How well do first-principles methods describe Nd2InGe2 (P4/mbm)?

Volume: calculated: DFT (r2SCAN) 24.76 Å³/atom | lab: 24.30 Å³/atom (diffraction)